DFT results

Calculations on a (100)-oriented surface of In5P2AsSb2 (Imm2) (4.4 Å film) with r²SCAN yield an electron affinity of 3.57 eV.

Calculations on a substitutional Sb impurity at the Ca site (SbCa) in Sr2CaO3 (Fddd) (1 in 4) with HSE yield a computed largest Eg near the Fermi energy of 3.729 eV and a computed E_gap (HOMO-LUMO) of 0.000 eV.

With r²SCAN, we obtain for Ba2SrMnS4O2 (I4/mmm) a DOS near EF (about ±0.4 eV) of 0.598 states/eV per atom, a degree of spin polarisation around EF of 50.46 % and a largest atomic spin magnetic moment of 2.010 μB.

Calculations on the (001) surface of UBi2 (P4/nmm) (8.8 Å film) with GGA-PBEsol (remark: not the ground state) yield a specific surface energy of 0.62 J m⁻².

With r2SCAN+SOC, we obtain for neutral Al on the Pt site (AlPt) in MgZr3Pt2PdAl2 (Cm) (27-atom cell) a DOS near EF (about ±0.4 eV) of 0.465 states/eV per atom.

Calculations on FeCo2Ni2 (R3m) with GGA-PBEsol yield an E_f of 0.02 eV/atom.

Calculations on a (110)-oriented surface of FeCoNi3 (I4mm) (5.2 Å film) with GGA-PBEsol yield a DOS near EF (about ±0.2 eV) of 1.468 states/eV per atom, a degree of spin polarisation around EF of -69.27 % and a largest atomic spin magnetic moment of 2.959 μB.

Calculations on a neutral C vacancy in YFe2Ga2C (P4/mmm) (24-atom cell) with r²SCAN yield a mean outward displacement of first-shell atoms from the defect site of -0.050 Å and a largest atomic shift in the host crystal of 0.183 Å.

Calculations on Ca5MgS6 (C2/m) with HSE yield an atomic volume of 22.2 Å^3/atom.

With GGA-PBEsol, we obtain for a neutral vacancy on the Sr sublattice (VSr) in Sr3AlO (Pm-3m) (40-atom cell) a DOS near EF (about ±0.4 eV) of 0.724 states/eV per atom.

Calculations on La2GaAl7 (P-4m2) with r²SCAN yield a DOS near EF (about ±0.4 eV) of 0.448 states/eV per atom.

With r²SCAN, we obtain for a substitutional Sn impurity at the Nb site (SnNb) in La3NbO7 (C2221) (1 in 4) a cell parameter a of 7.779 Å, a lattice constant b of 11.05 Å, a unit cell dimension c of 7.849 Å, an average bond length at the dopant site (6 nearest neighbors) of 2.079 Å and a lattice volume change on a per-atom basis of 0.378 %.

Calculations on neutral Ru on the Co site (RuCo) in ZrRuCo2B (P4/mmm) (30-atom cell, from the pure elements) with SevenNet-0 (machine-learned potential) yield an energy of formation of -0.25 eV.

Calculations on Al7As4Sb3 (Imm2) with r²SCAN yield a computed largest Eg near the Fermi energy of 1.120 eV and a computed E_gap (HOMO-LUMO) of 1.120 eV. Experimentally, Al7As4Sb3 (alloy, F-43m) has a band gap of 1.64 eV (film, photocurrent spectrum).

Calculations on a (100)-oriented surface of MgPtIn4 (I4/mcm) (6.9 Å film) with vdW-DF2 (remark: doubtful: it includes the strain energy of another functional's geometry) yield a specific surface energy of 0.30 J m⁻².

With GGA-PBEsol, we obtain for the (11-20) surface of TiNiAl2 (P3m1) (5.6 Å film) a DOS near EF (about ±0.2 eV) of 0.689 states/eV per atom.

With HSE, we obtain for Hf2Zr7 (P-62m) a DOS near EF (about ±0.4 eV) of 0.801 states/eV per atom.

With GGA-PBEsol, we obtain for HfMo2Ga2 (P4/mbm) a DOS near EF (about ±0.2 eV) of 0.394 states/eV per atom, an isotropic shear modulus μ (Hill approximation) of 109.1 GPa, an E_VRH of 274.4 GPa, an elastic tensor component C11 of 331.9 GPa, an elastic tensor component C12 of 118.6 GPa and an elastic tensor component C13 of 121.1 GPa.

Calculations on IrNiPd4 (Amm2) with MS-PBEl yield a DOS near EF (about ±0.4 eV) of 1.163 states/eV per atom, a degree of spin polarisation around EF of -12.27 % and a largest atomic spin magnetic moment of 1.268 μB.

With HSE, we obtain for Ca3V2O8 (C2/m) a computed largest Eg near the Fermi energy of 5.067 eV and a computed E_gap (HOMO-LUMO) of 5.067 eV. When Ca3V2O8 (R3c) is measured, the band gap is 3.55 eV (powder, UV-vis diffuse reflectance).

With GGA-PBEsol, we obtain for Rb2OsF2Cl4 (C2/m) a largest atomic spin magnetic moment of 1.056 μB.

With HSE03, we obtain for Hf5AlPb2 (I4/mcm) a computed bandgap of 0.00 eV.

With DFT-LDA, we obtain for the (010) surface of SnZrS3 (Pnma) (7.4 Å film) an electron affinity of 4.63 eV.

With BEEF-vdW, we obtain for the (100) surface of Ti2Co2Pd (P4/mbm) (6.7 Å film) (remark: doubtful: it includes the strain energy of another functional's geometry) a specific surface energy of 2.09 J m⁻².